Compound	Space group	Case	Method	Remark	Result	measured
tetragonal Cu5Zn4Ga	P4/mmm	on the lattice of Cu5Zn4Sn	HISS	-	N(E) within ~0.2 eV of E_F 0.201 states/eV per atom	-
orthorhombic IrTl2BiO8	Cmmm	-	PBEsol	doubtful	formation energy from the elements -0.78 eV/atom	-
LiInC	P63/mmc	-	PBEsol	-	formation energy from the elements 0.67 eV/atom	-
rhombohedral ZnSnSi2O6	R-3	-	MACE-MPA-0 (machine-learned potential)	doubtful: it includes the strain energy of another functional's geometry	formation energy from the elements -2.22 eV/atom	-
γ-TaNO	-	+0.75% shear strain between [100] and [010]	HSE06	doubtful: the k-points may have missed a band edge, or a crossing of bands	calculated min. direct gap 3.599 eV	unstrained TaNO (C2/m): smallest direct gap 2.59 eV (powder, optical)
monoclinic YLuTi2O7	C2	-	LDA	-	calculated band gap 3.67 eV	-
monoclinic Sr3WS6	C2/m	-	r2SCAN	-	median of the optical transition energies 1.818 eV	-
tetragonal SmAg2Ge2	I4/mmm	-	r2SCAN	-	N(E) within ~0.2 eV of E_F 1.160 states/eV per atom; spin polarization near the Fermi level 76.77 %; maximum atom-resolved spin moment 5.348 μ_B	-
monoclinic Sn4Si9C	Cm	+1.6% uniaxial strain along [001]	PBEsol	-	V/N 21.5 A^3/atom	-
orthorhombic ordered Cr2Al0.5Ga0.5	Cmmm	-	LDA	-	V/N 11.8 A^3/atom	-
X2-yttrium orthosilicate	C2/c	+1% biaxial strain in the (010) plane	r2SCAN	-	strain energy E_s 1.881 meV per atom; average in-plane stress (tensile positive) 2.519 GPa	-
Ag7Ge	Fm-3m	+0.5% biaxial strain in the (001) plane	GFN1-xTB (tight binding)	-	strain energy E_s 0.074 meV per atom; average in-plane stress (tensile positive) 0.197 GPa	-